Computed values

Compound	Space group	Case	measured	Theory	Remark	Result
MnPtGa	P63/mmc	-0.8% biaxial strain in the (0001) plane	MnPtGa (P63/mmc): net moment 1.1 μB/atom (saturated by a field of about 0.5 T along c, from 2 to 50 K, by magnetometry, on a single crystal)	optB86b-vdW	-	magnetic moment 1.13 Bohr magnetons per atom
orthorhombic BaSrZr2O6	Cmcm, no. 63	biaxial ε_∥ = -0.8%, (001) plane	-	HSE06@PBE	-	theoretical smallest direct gap 5.259 eV
orthorhombic WSnS4	Pmma, no. 51	uniaxial [010] strain of +1%	-	DFT-LDA	-	theoretical E_gap 0.00 eV
orthorhombic Au4PbGeP4	Amm2, no. 38	-	-	GGA-PBE	-	heat of formation -0.08 eV/atom
hexagonal MoSi2	-	-	MoSi2 (I4/mmm): Poisson's ratio 0.17 (298 K, approximate value), Debye temperature 759 K (single crystal, from elastic constants, from pulse-echo elastic constants at room temperature)	WC	-	single-crystal elastic constant C44 144.0 GPa; Poisson's ratio ν_H in the Hill approximation 0.205; polycrystalline longitudinal sound velocity 8.182 km/s; shear sound speed (polycrystalline) 4.984 km/s; θ_D^el 690.1 K
monoclinic Cd3Ga2SnO8	Cm, no. 8	biaxial ε_∥ = -1%, (100) plane	-	GGA-PBE	-	m_e* 0.13 mₑ
trigonal Pb2HgS2Te	P3m1, no. 156	-	-	GGA-PBE	-	average volume per atom 33.5 Å³ per atom
MgTi11Si8	P4/m	+1.6% biaxial strain in the (001) plane	-	PET-MAD-S 1.6 (machine-learned potential)	-	average volume per atom 15.7 Å³ per atom
tetragonal Ba2AlTaO6	P4/mmm, no. 123	+2% biaxial strain in (100), no Poisson relaxation	-	GGA-PBEsol	-	energy difference ΔE with respect to the unstrained lattice 11.05 meV/atom; half-trace of the in-plane stress tensor (compression negative) 6.994 GPa
hexagonal MoP	-	biaxial ε_∥ = +3.6%, (0001) plane	unstrained MoP (P-6m2): band gap 0 eV (a metal, no gap)	r²SCAN	-	theoretical E_gap 0.00 eV
SnGeS3Se	Ima2	-	-	r²SCAN	-	density ρ 4.485 g/cm³; mean distance to the closest neighbouring atom 2.477 Å; a 7.541 Å; b 10.21 Å; cell parameter along the c axis 7.050 Å; Ge-site bond length averaged over the 6 nearest neighbours 2.463 Å
trigonal HgCd3S2Se2	P3m1, no. 156	biaxial ε_∥ = +2%, (0001) plane	-	GGA-PBEsol	-	lattice strain perpendicular to the (0001) planes -1.834 %
MgZnO2	P3m1	+1.5% biaxial strain in the (11-20) plane	MgZnO2 (alloy, P63mc): band gap 4.5 eV (film)	HSE06@PBE	-	theoretical smallest direct gap 3.337 eV
As4Se3S3	-	sheet, +2% uniaxial strain along a shortest lattice vector	-	GGA-PBE	doubtful	harmonic mean of the directional hole effective masses 1.393 mₑ
trigonal CoAl2	P-3m1, no. 164	-	-	GGA-PBEsol	-	wavenumber of the lowest-lying optical phonon at the Brillouin zone centre (negative if imaginary) 173.5 cm⁻¹
monoclinic HfWTi2O8	Pm, no. 6	uniaxial [100] strain of -4.5%	-	SevenNet-0 (machine-learned potential)	-	average volume per atom 11.5 Å³ per atom